DFT results

TiPtTe4 [P2/m], at 4 GPa by PBE+D3(BJ) -> lattice constant a 5.686 Å, lattice constant b 3.851 Å, lattice constant c 6.532 Å, density 8.747 g/cm³, mean distance to the nearest neighbour 2.698 Å, shortest distance from Te to its first shell of neighbours 2.671 Å
YCo5 [P6/mmm], -0.75% uniaxial strain along [0001] by PBEsol -> lattice constant a 4.838 Å, lattice constant c 3.865 Å, density 8.128 g/cm³, mean distance to the nearest neighbour 2.453 Å, shortest distance from Y to its first shell of neighbours 2.793 Å, longest distance from Y to its first shell of neighbours 3.096 Å [experiment: unstrained YCo5 (hexagonal, P6/mmm): density 7.59 g/cm³; unstrained YCo5 (CaCu5 type, P6/mmm): a = 4.935, c = 3.964 Å]
Cs2Co4Zn2O7 [P42/mnm] by PBE+U -> lattice constant a 11.11 Å, lattice constant c 3.521 Å
Mn3Ga [P21/m], +1% biaxial strain in the (010) plane by PBE -> lattice constant a 5.084 Å, lattice constant b 4.201 Å, lattice constant c 5.368 Å, density 7.709 g/cm³, mean distance to the nearest neighbour 2.495 Å, shortest distance from Ga to its first shell of neighbours 2.542 Å [experiment: unstrained Mn3Ga (tetragonal, I4/mmm): density 7184 kg/m³ (300 K, from X-ray cell)]
Ga3Al3N5P [Cm], (001) biaxial strain, ε = +1.5% by PBEsol -> lattice constant a 12.31 Å, lattice constant b 3.304 Å, lattice constant c 7.638 Å, density 4.339 g/cm³, mean distance to the nearest neighbour 1.952 Å, shortest distance from Al to its first shell of neighbours 1.854 Å
HgSnSe3 [P3m1] by PBE+D3(BJ) -> lattice constant a 3.984 Å, lattice constant c 9.166 Å, density 7.331 g/cm³, mean distance to the nearest neighbour 2.731 Å, shortest distance from Sn to its first shell of neighbours 2.755 Å, longest distance from Sn to its first shell of neighbours 2.848 Å
CdHgSTe [Pmm2], +1% biaxial strain in the (001) plane by r²SCAN -> lattice constant a 4.474 Å, lattice constant b 4.478 Å, lattice constant c 6.093 Å, density 6.428 g/cm³, mean distance to the nearest neighbour 2.655 Å, shortest distance from Cd to its first shell of neighbours 2.590 Å
Sb4SSe2Te3 [Cm], (001) biaxial strain, ε = +2% by PBE+D3(BJ) -> lattice constant a 19.78 Å, lattice constant b 4.205 Å, lattice constant c 7.052 Å, density 6.067 g/cm³, mean distance to the nearest neighbour 2.902 Å, shortest distance from Se to its first shell of neighbours 2.775 Å
GaAlAs2 [P3m1] by PBE -> lattice constant a 4.049 Å, lattice constant c 13.32 Å, density 4.330 g/cm³, mean distance to the nearest neighbour 2.483 Å, shortest distance from Al to its first shell of neighbours 2.479 Å, longest distance from Al to its first shell of neighbours 2.491 Å
LaCo2B2 [I4/mmm] by r²SCAN -> lattice constant a 3.583 Å, lattice constant c 10.26 Å, density 7.023 g/cm³, mean distance to the nearest neighbour 2.194 Å, shortest distance from La to its first shell of neighbours 3.068 Å, longest distance from La to its first shell of neighbours 3.583 Å [experiment: a = 3.61, c = 10.2 Å (polycrystal, powder X-ray diffraction)]
Ag3AsSe3 [R3c], (0001) biaxial strain, ε = -3% by PBE -> lattice constant a 11.08 Å, lattice constant c 9.876 Å, density 6.032 g/cm³, mean distance to the nearest neighbour 2.497 Å, shortest distance from Ag to its first shell of neighbours 2.552 Å, longest distance from Ag to its first shell of neighbours 2.859 Å [experiment: unstrained Ag3AsSe3 (R3c): a = 11.299, c = 8.759 Å (diffraction)]
InCu7O4 [R-3m] by PBE -> lattice constant a 6.238 Å, lattice constant c 15.55 Å, density 5.929 g/cm³, mean distance to the nearest neighbour 1.914 Å, shortest distance from Cu to its first shell of neighbours 1.809 Å, longest distance from Cu to its first shell of neighbours 1.925 Å
AuSn8Sb [C222] by r²SCAN -> lattice constant a 6.508 Å, lattice constant b 12.59 Å, lattice constant c 6.734 Å, density 7.637 g/cm³, mean distance to the nearest neighbour 2.931 Å, shortest distance from Au to its first shell of neighbours 2.870 Å
Pb2AlVO6 [P4/mmm], P = 4 GPa by PBE -> lattice constant a 3.843 Å, lattice constant c 7.691 Å, density 8.601 g/cm³, mean distance to the nearest neighbour 2.043 Å, mean distance from the Al site to its 6 nearest neighbours 1.942 Å
Na2Se3 [Cmc21] by PBEsol -> lattice constant a 7.296 Å, lattice constant b 9.475 Å, lattice constant c 6.848 Å, density 3.969 g/cm³, mean distance to the nearest neighbour 2.681 Å
ReRu9 [P-6m2] by LDA -> lattice constant a 2.684 Å, lattice constant c 21.17 Å, density 13.78 g/cm³, mean distance to the nearest neighbour 2.619 Å